Calculated properties

When tetragonal U₃Si is calculated with GGA-PBEsol, the V/N is 18.4 A^3/atom. In the lab, U3Si (I4/mcm) shows a volume of 19.77 Å³/atom (diffraction). When Ca3In2O6 (space group I4/mmm) is calculated with PET-MAD-S 1.6 (machine-learned potential), the V/N is 14.5 A^3/atom. We ran rigid-ion Morse (force field) on Mg3ZnO4 (space group Pmmm) and found that its V/N is 9.4 A^3/atom. We ran MACE-MPA-0 (machine-learned potential) on rhombohedral Co₄PtRh₃ (space group R3m, #160) (at 2.5 GPa) and found that its V/N is 13.0 A^3/atom. When trigonal V₃S₅Se (space group P3m1, #156) is calculated with rev-vdW-DF2, the V/N is 17.3 A^3/atom. We ran EAM (force field) on MoAl5 (space group P321) and found that its V/N is 17.0 A^3/atom. Experiment gives it a volume of 15.45 Å³/atom (diffraction). When cubic Laves phase PuPt₂ is calculated with HSE12, the V/N is 18.8 A^3/atom. When it is measured, the volume is 18.53 Å³/atom (diffraction). We ran r²SCAN on orthorhombic ordered In₀.₅Ga₀.₅P (space group Pmm2, #25) and found that its V/N is 19.0 A^3/atom. We ran r2SCAN-L on tetragonal Pt₅InGe (space group P4/mmm, #123) and found that its V/N is 16.8 A^3/atom. When tetragonal IrPd₂ (space group I4/mmm, #139) is calculated with r²SCAN, the V/N is 14.7 A^3/atom. When hexagonal TaB₂ (+1.2% [112̄0] uniaxial strain) is calculated with MS2, the V/N is 9.1 A^3/atom. Measurements on unstrained TaB2 (P6/mmm) find a volume of 8.81 Å³/atom (diffraction). We ran r²SCAN on SnZn4Se5 (space group I4/mmm) and found that its V/N is 20.5 A^3/atom. We ran rev-vdW-DF2 on trigonal Sn₃S₂Te₄ (space group P3m1, #156) and found that its V/N is 28.3 A^3/atom. When monoclinic GaAlBAs₂P (space group P2₁, #4) is calculated with GGA-PBEsol (remark: doubtful: it relaxed to a cell whose proportions differ from the given one's by over 8%), the V/N is 18.6 A^3/atom. We ran r2SCAN+rVV10 on rhombohedral W₄Mn₃ (space group R3̄m, #166) (remark: doubtful) and found that its V/N is 14.5 A^3/atom. When tetragonal CuFeBi (space group P4/nmm, #129) (+0.8% [001] uniaxial strain) is calculated with PET-OMat-S (machine-learned potential), the V/N is 17.9 A^3/atom. We ran GGA-PBEsol on tetragonal Ca₂AuCu₄As₃ (space group P4̄m2, #115) (biaxially strained by -1.2% in the (001) plane) and found that its V/N is 17.3 A^3/atom. When tetragonal CrNi₂Ga (space group P4/mmm, #123) is calculated with r²SCAN, the V/N is 12.1 A^3/atom. When monoclinic Ni₄AgPdSn₈ (space group C2/m, #12) (biaxially strained by -2% in the (001) plane) is calculated with HSE, the V/N is 18.9 A^3/atom. When Sc9Al3N2 (space group P-3m1) (+1.5% biaxial strain in the (0001) plane) is calculated with GGA-PBEsol, the V/N is 18.5 A^3/atom. We ran HSE on orthorhombic Hf₄Zr₂GaBi₂ (space group Amm2, #38) and found that its V/N is 22.2 A^3/atom. We ran GGA-PBEsol on La2YScO6 (space group P21/c) (+0.8% biaxial strain in the (001) plane) and found that its V/N is 14.1 A^3/atom. We ran rev-vdW-DF2 on trigonal Hf₂SnS₅Se (space group P3m1, #156) (biaxially strained by -3% in the (0001) plane) and found that its V/N is 21.8 A^3/atom. When trigonal Mg₄Sn₂STe₅ (space group P3m1, #156) is calculated with LDA, the V/N is 26.2 A^3/atom. We ran HSE on cubic AuBiAs (space group P2₁3, #198) and found that its V/N is 23.8 A^3/atom. When cubic UNi₄Zn (space group F4̄3m, #216) (biaxially strained by +2.4% in the (001) plane) is calculated with SevenNet-l3i5 (machine-learned potential), the V/N is 13.6 A^3/atom. We ran SevenNet-0 (machine-learned potential) on MoPt5Cu4 (space group P4/mmm) (+2% biaxial strain in the (001) plane) and found that its V/N is 14.4 A^3/atom. When Hf2VGe2 (space group P4/mbm) is calculated with BEEF-vdW, the V/N is 17.4 A^3/atom. When rhombohedral NaRhS₂ (space group R3m, #160) is calculated with r²SCAN, the V/N is 17.9 A^3/atom. We ran PET-OMat-S+D3(BJ) (machine-learned potential) on monoclinic C₅FeO₅ (space group C2/c, #15) and found that its V/N is 15.8 A^3/atom. Experimentally, it has a volume of 16.01 Å³/atom (diffraction). When chalcopyrite AgAlSe₂ (space group I4̄2d, #122) (+0.5% [001] uniaxial strain) is calculated with r²SCAN, the V/N is 24.6 A^3/atom. In the lab, unstrained AgAlSe2 (I-42d) shows a volume of 23.83 Å³/atom (diffraction). When C2MgN2Se2 (space group P21/c) (at 1.5 GPa) is calculated with PET-OMAD-S+D3(BJ) (machine-learned potential), the V/N is 16.5 A^3/atom.